Compound; Symmetry; System; Theory; Calculated least direct gap [eV]; lab value
sulvanite Cu3NbSe4; P-43m; on the r2SCAN structure; HLE17; 1.95; smallest direct gap 2.45 eV (powder, optical absorption)
spinel CdSc2S4; -; on the r2SCAN structure; r2SCAN with spin-orbit coupling; 1.33; band gap 2.3 eV (spinel)